Calculated properties

According to r2SCAN meta-GGA, Ta2Cr (I4/mmm) (uniaxially strained by -0.5% along [110]) has a lattice constant a of 3.121 Å, a lattice parameter c of 9.735 Å, a density of 14.49 g/cm^3, a mean NN distance of 2.662 Å, a shortest Ta–X distance (X in the first shell) of 2.662 Å and a distance from tantalum to the furthest atom in its first coordination sphere of 3.365 Å.
At the DFT (PBEsol) level, B6P5Sb (Cm) shows a lattice constant a of 17.07 Å, a lattice parameter b of 3.279 Å, a lattice parameter c of 5.695 Å, a density of 3.773 g/cm^3, a mean NN distance of 1.967 Å and a conventional unit-cell parameter β of 109.4 degrees.
At the r2SCAN meta-GGA level, pentavanadium octasulfide (C2/m) (+1% (100) biaxial strain) shows a lattice constant a of 11.30 Å, a lattice parameter b of 6.996 Å, a lattice parameter c of 8.084 Å, a density of 3.675 g/cm^3, a mean NN distance of 2.372 Å and a shortest S–X distance (X in the first shell) of 2.292 Å. In the lab, V5S8 (C2/m) shows b = 6.65 Å (powder X-ray diffraction, on the paper's own axes). In the lab, unstrained V5S8 (C2/m) shows a density of 3.9 g/cm³ (single crystal, F2/m setting, measured density).
According to r2SCAN meta-GGA, Zr4RuAlC2 (P-6m2) (at 8 GPa) has a lattice constant a of 3.227 Å, a lattice parameter c of 13.93 Å, a density of 6.833 g/cm^3, a mean NN distance of 2.418 Å, a shortest Ru–X distance (X in the first shell) of 2.756 Å and a distance from ruthenium to the furthest atom in its first coordination sphere of 2.756 Å.
According to r2SCAN meta-GGA, manganese monogermanide (P6/mmm) (opposite spins on successive (0001) layers) has a lattice constant a of 5.074 Å, a lattice parameter c of 4.079 Å, a density of 6.988 g/cm^3 and a mean NN distance of 2.515 Å.
According to DFT (PBEsol), CrIr7 (Fm-3m) (+3% biaxial strain in the (111) plane) has a lattice constant a of 7.737 Å, a density of 20.07 g/cm^3, a mean NN distance of 2.696 Å, a shortest Cr–X distance (X in the first shell) of 2.696 Å, a distance from chromium to the furthest atom in its first coordination sphere of 2.775 Å and an out-of-plane strain normal to (111) of -1.424 %.
According to DFT (PBEsol), orthorhombic tridymite (silica) (C222_1) (uniaxially strained by -1% along [100]) has a lattice constant a of 4.952 Å, a lattice parameter b of 8.872 Å, a lattice parameter c of 8.295 Å, a density of 2.190 g/cm^3, a mean NN distance of 1.615 Å and a shortest Si–X distance (X in the first shell) of 1.610 Å. Experiment gives SiO2 (C2221) a = 5.034, b = 8.755, c = 8.212 Å (diffraction, on the paper's own axes). Experiment gives unstrained SiO2 (α-tridymite, C2221) a density of 2.26 g/cm³.
According to r2SCAN meta-GGA, Ta7Co6 (R-3m) (at 3 GPa) has a lattice constant a of 4.915 Å, a lattice parameter c of 25.94 Å, a density of 14.88 g/cm^3, a mean NN distance of 2.529 Å, a shortest Co–X distance (X in the first shell) of 2.400 Å and a distance from cobalt to the furthest atom in its first coordination sphere of 2.993 Å.
At the r2SCAN meta-GGA level, PbHgTe2 (P4/mmm) shows a lattice constant a of 4.283 Å, a lattice parameter c of 13.73 Å, a density of 8.742 g/cm^3 and a mean NN distance of 3.152 Å.
At the r2SCAN meta-GGA level, CoRh3Bi4P4 (P1) shows a lattice constant a of 6.263 Å, a lattice parameter b of 6.333 Å, a lattice parameter c of 6.359 Å, a density of 9.554 g/cm^3, a mean NN distance of 2.414 Å and a shortest P–X distance (X in the first shell) of 2.236 Å.
According to HSE06 hybrid DFT, calcium zirconate (P4/mbm) has a lattice constant a of 5.658 Å, a lattice parameter c of 4.116 Å, a density of 4.519 g/cm^3 and a mean NN distance of 2.156 Å. Experimentally, CaZrO3 (perovskite type, Pnma) has a density of 4.621 g/cm³ (X-ray cell volume).
At the r2SCAN+D3(BJ) level, C2H3AuClN (P2_1/m) (under 1 GPa pressure) shows a lattice constant a of 3.781 Å, a lattice parameter b of 6.013 Å, a lattice parameter c of 9.041 Å, a density of 4.423 g/cm^3, a mean NN distance of 1.358 Å and a shortest Cl–X distance (X in the first shell) of 2.282 Å.
According to DFT (PBEsol), Ti3Co2Cu2 (I4/mmm) (under 12 GPa pressure) has a lattice constant a of 2.923 Å, a lattice parameter c of 19.75 Å, a density of 7.647 g/cm^3, a mean NN distance of 2.470 Å, a shortest Co–X distance (X in the first shell) of 2.446 Å and a distance from cobalt to the furthest atom in its first coordination sphere of 2.923 Å.
At the r2SCAN meta-GGA level, VRe (Imma) shows a lattice constant a of 3.022 Å, a lattice parameter b of 4.240 Å, a lattice parameter c of 8.634 Å, a density of 14.24 g/cm^3, a mean NN distance of 2.604 Å and a d_min(Re–any atom) of 2.604 Å.
At the DFT (PBEsol) level, CoIrAl (F-43m) (parallel (FM) spin order) shows a lattice constant a of 5.701 Å, a density of 9.969 g/cm^3 and a mean NN distance of 2.469 Å.
At the r2SCAN meta-GGA level, PdAu2In (P3m1) (uniaxially strained by -0.75% along [11-20]) shows a lattice constant a of 3.123 Å, a lattice parameter c of 8.698 Å, a density of 14.03 g/cm^3, a mean NN distance of 2.779 Å, a shortest In–X distance (X in the first shell) of 2.728 Å and a distance from indium to the furthest atom in its first coordination sphere of 3.123 Å.
According to r2SCAN meta-GGA, Zr4NbCN4 (R3m) has a lattice constant a of 3.243 Å, a lattice parameter c of 39.47 Å, a density of 7.288 g/cm^3, a mean NN distance of 2.275 Å, a shortest Zr–X distance (X in the first shell) of 2.266 Å and a distance from zirconium to the furthest atom in its first coordination sphere of 2.331 Å.
According to r2SCAN meta-GGA, Ca5Pt4 (C2/m) (+2.25% (001) biaxial strain) has a lattice constant a of 10.84 Å, a lattice parameter b of 4.414 Å, a lattice parameter c of 10.02 Å, a density of 7.398 g/cm^3, a mean NN distance of 2.840 Å and a shortest Ca–X distance (X in the first shell) of 2.856 Å.
According to r2SCAN meta-GGA, Ti2AlC MAX phase (P63/mmc) (-1% uniaxial strain along [1-100]) has a lattice constant a of 3.033 Å, a lattice parameter c of 13.74 Å, a density of 4.063 g/cm^3, a mean NN distance of 2.289 Å, a shortest C–X distance (X in the first shell) of 2.091 Å and a distance from carbon to the furthest atom in its first coordination sphere of 2.102 Å. Experimentally, unstrained Ti2AlC (211 MAX phase, P63/mmc) has a density of 4.1 g/cm³. Experimentally, unstrained Ti2AlC (H phase, Cr2AlC type, P63/mmc) has a = 3.06, c = 13.62 Å.
At the r2SCAN meta-GGA level, zinc sulphide (P3m1) shows a lattice constant a of 3.810 Å, a lattice parameter c of 74.69 Å, a density of 4.135 g/cm^3, a mean NN distance of 2.333 Å and a d_min(Zn–any atom) of 2.333 Å. As measured, ZnS (phase not stated) has a density of 4 g/cm³ (pigment).
According to rev-vdW-DF2, GeAs2Te4 (R-3m) (-2% uniaxial strain along [11-20]) has a lattice constant a of 4.116 Å, a lattice parameter c of 40.00 Å, a density of 6.297 g/cm^3, a mean NN distance of 2.888 Å, a shortest As–X distance (X in the first shell) of 2.842 Å and a distance from arsenic to the furthest atom in its first coordination sphere of 3.012 Å. In experiments on unstrained GeAs2Te4 (trigonal, R-3m), a = 4.083, c = 40.38 Å and the density is 6.26 g/cm³ (X-ray density).
According to DFT (PBEsol), MnAu2Ag6 (P-1) has a lattice constant a of 3.997 Å, a lattice parameter b of 6.346 Å, a lattice parameter c of 6.484 Å, a density of 12.28 g/cm^3 and a mean NN distance of 2.809 Å.
According to DFT (PBEsol), WIrCo2 (Cmcm) (-1.6% (010) biaxial strain) has a lattice constant a of 5.207 Å, a lattice parameter b of 9.054 Å, a lattice parameter c of 4.084 Å, a density of 17.04 g/cm^3, a mean NN distance of 2.512 Å and a shortest W–X distance (X in the first shell) of 2.526 Å.
According to HSE06 hybrid DFT, K2BaIrO4 (I-4m2) (+1% (001) biaxial strain) has a lattice constant a of 6.390 Å, a lattice parameter c of 7.067 Å, a density of 5.429 g/cm^3, a mean NN distance of 2.241 Å, a shortest Ba–X distance (X in the first shell) of 2.889 Å and a distance from barium to the furthest atom in its first coordination sphere of 2.890 Å.